Simulation summary

DFT (r2SCAN) run on CsCl-type LiAg(110) surface (Pm-3m), film thickness 9.0 Å (remark: doubtful) finished: DOS near E_F (about ±0.2 eV) = 0.305 states/eV per atom
DFT (PBE) run on ScAl₂P₃(11-20) surface (P-6m2), film thickness 5.4 Å finished: DOS near E_F (about ±0.2 eV) = 0.362 states/eV per atom
DFT (PBEsol) run on LaCu2 (P6/mmm), (11-20) surface, 6.4 Å film finished: DOS near E_F (about ±0.2 eV) = 0.913 states/eV per atom
DFT (PBEsol) run on WCrGe₂Si₂(010) surface (Amm2), film thickness 9.1 Å (remark: doubtful) finished: DOS near E_F (about ±0.2 eV) = 0.801 states/eV per atom
DFT (PBE) run on PtCu₂ (Immm) finished: DOS near E_F (about ±0.2 eV) = 0.418 states/eV per atom, mean Fermi speed = 6.318 10⁵ m/s
DFT (PBE) run on TaV (Cmmm), (100) surface, 6.4 Å film finished: DOS near E_F (about ±0.2 eV) = 1.597 states/eV per atom
DFT (PBEsol) run on AuAgSn₂(10-10) surface (P-3m1), film thickness 14.9 Å finished: DOS near E_F (about ±0.2 eV) = 0.413 states/eV per atom
AM05 run on nickel hydride, (001) slab, ~7 Å thick, outermost Ni replaced by Co finished: DOS near E_F (about ±0.2 eV) = 0.952 states/eV per atom, spin polarization ratio near the Fermi energy = -68.43 %, largest atomic spin magnetic moment = 1.173 μB
r²SCAN+SOC run on InAlNSb (P3m1) finished: DOS near E_F (about ±0.2 eV) = 0.181 states/eV per atom
rev-vdW-DF2 run on Co (Fm-3m) finished: DOS near E_F (about ±0.2 eV) = 1.163 states/eV per atom, mean Fermi speed = 3.696 10⁵ m/s, spin polarization ratio near the Fermi energy = -73.92 %, largest atomic spin magnetic moment = 1.595 μB [lab value: Co (cubic close-packed (fcc), nanocrystalline, Fm-3m): ordered moment = 1.8 μB (film, 21.6 nm, for Co, 300 K, SQUID magnetometry)]
DFT-LDA run on rhombohedral nickel carbide finished: DOS near E_F (about ±0.2 eV) = 0.646 states/eV per atom
DFT (PBEsol) run on ordered Zr₀.₅Ti₀.₅Si(100) surface (Pmn2₁), film thickness 5.6 Å finished: DOS near E_F (about ±0.2 eV) = 0.555 states/eV per atom
DFT-LDA run on NiAl₅(100) surface (C2/m), film thickness 20.0 Å finished: DOS near E_F (about ±0.2 eV) = 0.378 states/eV per atom
DFT-LDA run on ordered NiPS₁.₅Te₁.₅ (Cm), two-dimensional crystal, 1L finished: DOS near E_F (about ±0.2 eV) = 0.418 states/eV per atom
DFT (r2SCAN) run on R8 tin (R-3) finished: DOS near E_F (about ±0.2 eV) = 0.149 states/eV per atom
DFT (PBEsol) run on hexagonal close-packed titanium finished: DOS near E_F (about ±0.2 eV) = 1.090 states/eV per atom, mean Fermi speed = 2.725 10⁵ m/s
WC run on zinc-blende GaBi (F-43m), (110) surface, 11.4 Å film (remark: doubtful) finished: DOS near E_F (about ±0.2 eV) = 0.048 states/eV per atom
DFT (PBEsol) run on copper gallium sulfide (P3m1) finished: DOS near E_F (about ±0.2 eV) = 0.103 states/eV per atom
DFT (PBEsol) run on Zr₂CN (R-3m) finished: DOS near E_F (about ±0.2 eV) = 0.251 states/eV per atom, mean Fermi speed = 8.159 10⁵ m/s
DFT (PBE) run on TiAl2 (Cmmm), (100) surface, 3.9 Å film finished: DOS near E_F (about ±0.2 eV) = 0.772 states/eV per atom
DFT (PBEsol) run on NiIn4 (Ccce), (110) surface, 5.4 Å film (remark: doubtful) finished: DOS near E_F (about ±0.2 eV) = 0.579 states/eV per atom
PBE+D3(BJ) run on orthorhombic Cu2GeSe3 (Imm2), (100) surface, 8.1 Å film (remark: doubtful) finished: DOS near E_F (about ±0.2 eV) = 0.144 states/eV per atom
DFT (PBE) run on Ni2GeSi (P21/m), (010) surface, 6.8 Å film finished: DOS near E_F (about ±0.2 eV) = 0.446 states/eV per atom
DFT-LDA run on IrPd₂NiGe₂(001) surface (P-4m2), film thickness 6.4 Å finished: DOS near E_F (about ±0.2 eV) = 0.705 states/eV per atom